1. NbWO4 (space group Cmmm): DFT (PBEsol) cell volume per atom 11 Å³/atom
2. rutile-type RuO2: GFN1-xTB (tight binding) cell volume per atom 11 Å³/atom [observed: volume = 10.46 Å³/atom (diffraction)]
3. L12 Ni3Fe (space group Pm-3m): DFT (PBE) cell volume per atom 11 Å³/atom [observed: volume = 11.14 Å³/atom (diffraction)]
4. Pb3BrI5 (space group No. 156): optB88-vdW cell volume per atom 43 Å³/atom